Compound, Symmetry, System, Theory, Remark, Result, experiment
Ir2Co7Ni intermetallic, "P3m1, #156", -, r²SCAN, -, density of states within about 0.2 eV of the Fermi energy 0.779 states/eV per atom; electron spin polarization in an energy window around EF -41.39 %; largest on-site spin moment 2.010 μB, -
V5Ir intermetallic, "Cmmm, #65", -1.5% (100) biaxial strain, r²SCAN, doubtful, energy relative to the unstrained structure 6.816 meV/atom, -
SrIn2O4, R-3m, -, M08-HX, -, calculated band gap 4.88 eV, "SrIn2O4 (Pnma): optical gap = 3.8 eV (from a Tauc plot, at an unstated temperature, by diffuse reflectance, on a powder)"
strontium manganese nitride (Sr3MnN3), "P6_3/m, #176", -1% (0001) biaxial strain, PBEsol+DMFT, -, calculated band gap 0.00 eV, -